Computed values

With PET-OMat-S (machine-learned potential), we obtain for alpha-germanium(II) telluride in R3m a volume per atom of 28 A^3/atom. When GeTe (Fm-3m) is measured, the volume is 27.16 Å³/atom (diffraction).

With DFT-PBEsol, we obtain for fluorite-type platinum dialuminide in Fm-3m a minimum optical phonon frequency ω<sub>min</sub> at the Γ point (imaginary modes negative) of 238.0 cm^-1, an e-ph coupling constant of 0.404 and an electronic MFP λ<sub>e</sub> (T = 300 K) of 13.45 nm.

With DFT-PBE, we obtain for rock-salt hafnium(III) nitride in Fm-3m (ε<sub>biax</sub> = +2.4% in the (110) plane) a volume per atom of 12 A^3/atom. In the lab, unstrained HfN (Fm-3m) shows a volume of 11.53 Å³/atom (diffraction).

Calculations on famatinite-type In<sub>0.25</sub>Ga<sub>0.75</sub>P (using the InAl<sub>3</sub>P<sub>4</sub> cell parameters) with DFT-PBEsol yield a mean nearest-neighbour distance of 2.386 angstrom and an avg. NN distance at the Ga site (4 neighbors) of 2.373 angstrom.

Calculations on cubic Ca<sub>3</sub>NSb in Pm-3m (ε<sub>biax</sub> = -2% in the (111) plane) with DFT-PBEsol yield an elastic strain energy of 8.865 meV/atom and a mean in-plane normal stress in the tension-positive convention of -3.199 GPa.

Calculations on Ti2Cd in I4/mmm (+1.6% biaxial strain in the (001) plane, other dimensions held) with MACE-MPA-0 (machine-learned potential) (remark: without LO-TO splitting) yield a highest phonon wavenumber at q = 0 (without LO–TO splitting) of 260 cm^-1.

With rev-vdW-DF2, we obtain for trigonal ordered Ga<sub>0.5</sub>Al<sub>0.5</sub>P in P3m1 a volume per atom of 21 A^3/atom.

With DFT-PBEsol, we obtain for tetragonal cobalt monoaluminide (CoAl) in P4/mmm (using the TiAl cell parameters) a mean nearest-neighbour distance of 2.794 angstrom and an avg. NN distance at the Co site (12 neighbors) of 2.815 angstrom.

With DFT-r2SCAN, we obtain for hexagonal AuMgSn in P6<sub>3</sub>mc a volume per atom of 22 A^3/atom. When AuMgSn (F-43m) is measured, the volume is 21.95 Å³/atom (diffraction).

With DFT-r2SCAN, we obtain for hcp scandium (uniaxial strain ∥ [0001]: -3%) a N(E) within ~0.2 eV of E<sub>F</sub> of 1.811 states/eV per atom, an avg. Fermi velocity v<sub>F</sub> of 2.553 10⁵ m/s, an unscreened plasma energy averaged over polarisation directions of 3.961 eV, an unscreened plasma energy in the basal plane of 3.283 eV, a Drude plasma energy ħω_p along the c axis of 5.051 eV and a directionally averaged resistivity–mean free path product of 8.999 10⁻¹⁶ Ω m².

Calculations on antifluorite dilithium sulfide in Fm-3m (pressurized to 3 GPa) with MS2 yield a volume per atom of 14 A^3/atom. Experiment gives Li2S (Fm-3m) at ambient pressure a volume of 15.62 Å³/atom (diffraction).

With DFT-PBE, we obtain for β1-AlCu<sub>3</sub> (pressurized to 5 GPa) a volume per atom of 12 A^3/atom.

Calculations on MoW2 in I4/mmm (on the lattice of NbW2) with DFT-PBEsol yield a N(E) within ~0.2 eV of E<sub>F</sub> of 0.519 states/eV per atom, an avg. Fermi velocity v<sub>F</sub> of 7.051 10⁵ m/s, a G<sub>Hill</sub> of 129.2 GPa, a Young's modulus E in the Hill approximation of 333.0 GPa, an elastic stiffness c11 of 463.7 GPa and an elastic stiffness c12 of 164.9 GPa.

Calculations on Ti3NbH8 in Pm-3m with PET-OMAD-S (machine-learned potential) yield a bulk elastic modulus of 142 GPa.

Calculations on tetragonal F<sub>2</sub>Hf in I4/mmm with DFT-r2SCAN yield a volume per atom of 12 A^3/atom.

Calculations on trigonal CHfN<sub>2</sub>Zr<sub>2</sub> in P-3m1 (using the HfNb<sub>2</sub>CN<sub>2</sub> cell parameters) with DFT-PBE yield a N(E) within ~0.2 eV of E<sub>F</sub> of 0.264 states/eV per atom.

With DFT-r2SCAN, we obtain for caesium silver antimony chloride double perovskite (pressurized to 6 GPa) an effective mass of electrons of 0.36 m_0.

Calculations on hexagonal lanthanum digermanide (LaGe<sub>2</sub>) in P6/mmm with MS2 yield a N(E) within ~0.2 eV of E<sub>F</sub> of 0.660 states/eV per atom and an avg. Fermi velocity v<sub>F</sub> of 5.653 10⁵ m/s.

With DFT-PBEsol, we obtain for B1 barium monosulfide a static dielectric constant of 14. When it is measured, the static permittivity is 11.3.

Calculations on cubic Cl<sub>6</sub>Rb<sub>2</sub>W in Fm-3m (using the Cs<sub>2</sub>WCl<sub>6</sub> cell parameters) with DFT-r2SCAN yield a N(E) within ~0.2 eV of E<sub>F</sub> of 1.444 states/eV per atom.

With PBE0, we obtain for ScAl3N4 in P3m1 a computed energy gap of 5.1 eV.

Calculations on rock-salt zirconium(III) nitride in Fm-3m (+3.6% biaxial (001) strain at constant perpendicular cell length) with DFT-r2SCAN yield an electrical resistivity at 300 K of 22 μΩ cm. Experimentally, unstrained ZrN (cubic, Fm-3m) has a resistivity of 21.1 μΩ cm.

Calculations on 2H-SiC in P63mc (+1.6% biaxial strain in the (11-20) plane) with DFT-PBEsol yield a lattice parameter along the a axis of 3.109 angstrom, a c lattice constant of 5.128 angstrom, a mass density of 3.135 g/cm^3, a mean nearest-neighbour distance of 1.893 angstrom, a shortest center-to-vertex distance in the Si coordination polyhedron of 1.893 angstrom and a longest Si bond length in the first coordination shell of 1.922 angstrom. Experiment gives unstrained SiC (2H (wurtzite), P63mc) a = 3.08, c = 5.05 Å. Experiment gives unstrained SiC (2H wurtzite, P63mc) a density of 3.2 g/cm³ (single crystal, X-ray density, X-ray diffraction).

Calculations on cubic Ca<sub>4</sub>O<sub>3</sub>S in Pm-3m with revPBE+D3(BJ) yield an effective mass of electrons of 0.51 m_0.

With DFT-PBEsol, we obtain for α-calcium metal a bulk elastic modulus of 18 GPa. Experimentally, Ca (Fm-3m) has a bulk modulus of 18.4 GPa (fcc).

With r²SCAN+D3(BJ), we obtain for rhombohedral ordered Mg<sub>0.5</sub>Zn<sub>0.5</sub>O in R-3m (ε<sub>biax</sub> = +4.5% in the (0001) plane) an elastic strain energy of 41.88 meV/atom and a mean in-plane normal stress in the tension-positive convention of 15.15 GPa.

Calculations on rock-salt yttrium monoarsenide with DFT-r2SCAN (remark: without LO-TO splitting) yield a highest phonon wavenumber at q = 0 (without LO–TO splitting) of 176 cm^-1.

With DFT-PBEsol, we obtain for CaF2-type Ga<sub>2</sub>Pt (+3.38% [110]/[001] shear strain) a mean nearest-neighbour distance of 2.553 angstrom, a shortest center-to-vertex distance in the Pt coordination polyhedron of 2.553 angstrom and a longest Pt bond length in the first coordination shell of 2.574 angstrom.

With PET-OMat-S (machine-learned potential), we obtain for cubic OsRe<sub>3</sub> in Pm-3n a formation energy from the elements of 0.2 eV atom⁻¹.

Calculations on Si2GeSn in Fmm2 (-1.5% uniaxial strain along [010]) with DFT-r2SCAN yield a volume per atom of 25 A^3/atom.

Calculations on tetragonal TaTiW<sub>2</sub> in P4mm with SevenNet-0 (machine-learned potential) yield a bulk elastic modulus of 201 GPa.

Calculations on B1 sodium iodide with DFT-PBEsol yield a volume per atom of 33 A^3/atom. Experiment gives it a volume of 33.90 Å³/atom (diffraction).